DFT-PBEsol gives delafossite CuScO2 in R-3m a V/N of 12.6 Å3/atom. In experiments on CuScO2 (R-3m), the volume is 12.75 Å³/atom (diffraction).
DFT-HSE06 gives tetragonal Ca2CuPtN in P4/mmm a V/N of 17.9 Å3/atom.
PET-OMAD-S (machine-learned potential) predicts that tetragonal WPt3Cu2 in P4/mmm has a V/N of 13.9 Å3/atom.
DFT-PBEsol predicts that orthorhombic Mg3ZnO4 in Pmm2 (pressurized to 8 GPa) has a V/N of 10.6 Å3/atom.
MACE-MPA-0 (machine-learned potential) predicts that hexagonal LaSiGe in P6/mmm has a V/N of 23.0 Å3/atom.
DFT-PBEsol gives Pt4Pd6LiNi in I4/mmm a V/N of 14.0 Å3/atom.
r2SCANh+SOC gives monoclinic Cs2ThPbSeS3 in Pm a V/N of 33.1 Å3/atom.
OFR2 predicts that tetragonal NaO4Cl in I-42m has a V/N of 12.8 Å3/atom. Measurements on NaO4Cl (Cmcm) find a volume of 13.58 Å³/atom (diffraction).
DFT-HSE06 gives monoclinic Rh5Pb in P2/m a V/N of 14.9 Å3/atom.
HSE12s predicts that monoclinic Pd2AuSn2 in C2/m has a V/N of 19.6 Å3/atom.
rev-vdW-DF2 gives 2H-WS2 a V/N of 18.1 Å3/atom. In the lab, WS2 (P63/mmc) shows a volume of 17.68 Å³/atom (diffraction).
DFT-r2SCAN gives orthorhombic Ba2MgS3 in Immm a V/N of 27.8 Å3/atom.
PET-MAD-S 1.6 (machine-learned potential) gives orthorhombic BaCa2F6 in Immm a V/N of 15.5 Å3/atom.
DFT-HSE06 predicts that tetragonal AuInSn2 in P4/mmm has a V/N of 24.3 Å3/atom.
PET-MAD-S 1.6 (machine-learned potential) gives hexagonal Zr3Ti3Ge2As in P-62m (ε_biax = -1% in the (0001) plane) a V/N of 18.0 Å3/atom.
HSE12s predicts that tetragonal Ti3Au in P4/mmm (ε_biax = -1% in the (001) plane) has a V/N of 16.8 Å3/atom. When unstrained Ti3Au (Pm-3m) is measured, the volume is 17.83 Å³/atom (diffraction).